Computed values

r²SCAN predicts that BaYPt2 (P4/mmm, tetragonal) has a mass per unit volume of 10.49 g/cm³, an average nearest-neighbor distance of 3.070 Å, a unit-cell parameter a of 3.602 Å, a c-axis length of 7.523 Å and a mean distance d_avg of the 14 nearest atoms from the Ba site of 3.511 Å.
r²SCAN gives TiRhZn (P-3m1) an electronic density of states near the Fermi level (within about 0.2 eV) of 0.512 states/eV per atom, a direction-averaged ωp of 3.139 eV, a Drude plasma frequency for light polarized in the basal plane of 3.328 eV, a Drude plasma energy ħω_p along the c axis of 2.721 eV, a bulk resistivity × MFP, directional mean of 19.62 10⁻¹⁶ Ω m² and an ab-plane ρ × λ of 17.63 10⁻¹⁶ Ω m².
r²SCAN gives B19 TiPd (Pmma) (+2.25% shear strain between [001] and [100]) (remark: without LO-TO splitting) a highest phonon wavenumber at q = 0 (without LO–TO splitting) of 246 cm⁻¹.
r2SCAN+D3(BJ) predicts that In4SeS3 (Cm, monoclinic) (under biaxial strain of -1% in the (100) plane) has a frequency of the lowest Γ-point optical mode (negative values denote imaginary frequencies) of 45.72 cm⁻¹.
r²SCAN predicts that CsRbCdZrO4 (I-4, tetragonal) has a max. Γ phonon freq. (computed cell) of 741.0 cm⁻¹.
HSE06 gives zirconium disilicide (Cmcm, orthorhombic) ((001) biaxial strain, ε∥ = -3%, ε⊥ = 0) a frequency of the lowest Γ-point optical mode (negative values denote imaginary frequencies) of 171.4 cm⁻¹.
HSE06 gives InGa2AlAs4 (Amm2, orthorhombic) (-1% uniaxial strain parallel to [100]) a first-shell Ga bond distance (max.) of 2.509 Å and a ⟨ε⊥⟩ of 0.235 %.
r2SCAN+rVV10 gives Ge3Bi2S6 (R3m, rhombohedral) a unit-cell parameter a of 3.811 Å, a c-axis length of 60.34 Å, a mass per unit volume of 5.437 g/cm³ and an average nearest-neighbor distance of 2.618 Å.
GFN1-xTB (tight binding) gives nickel disilicide (Fm-3m, cubic) (strained +4.5% in shear between [110] and [001]) an E_strain of 2.313 meV atom⁻¹ and a shear stress σs of 0.830 GPa.
r²SCAN gives L12 trinickel aluminide (under biaxial strain of +3.6% in the (110) plane) a mass per unit volume of 7.302 g/cm³, an average nearest-neighbor distance of 2.447 Å, a distance from nickel to the closest atom in its first coordination shell of 2.447 Å, a first-shell Ni bond distance (max.) of 2.583 Å and an ε⊥ (normal to the (110) plane) of -1.871 %. In the lab, unstrained Ni3Al (Pm-3m) shows a density of 7.5 g/cm³.
LDA (VWN) gives Sr2AlAsO6 (Fm-3m, cubic) a calculated direct gap Eg,dir of 1.401 eV.
HSE06 gives La4NiGa3 (Pmm2) a calculated bandgap of 0.0 eV.
GW (G0W0@r2SCAN) predicts that MgCdTe2 (P-4m2) (+2.4% biaxial strain in the (001) plane) has a calculated direct gap Eg,dir of 2.527 eV.
GGA-PBEsol gives Y4PNS2 (P2/m, monoclinic) a Debye temperature ΘD from the average sound velocity of 466.8 K.
EV93 gives CuCl3 (C2/m, monoclinic) (-3.6% strain along the [001] axis, no transverse cell relaxation) a largest atomic spin magnetic moment of 0.721 μ_B.
LDA gives diindium trioxide (P63/mmc, hexagonal) a cell volume per atom of 13 Å3/atom. As measured, In2O3 (R-3c) has a volume of 12.61 Å³/atom (diffraction).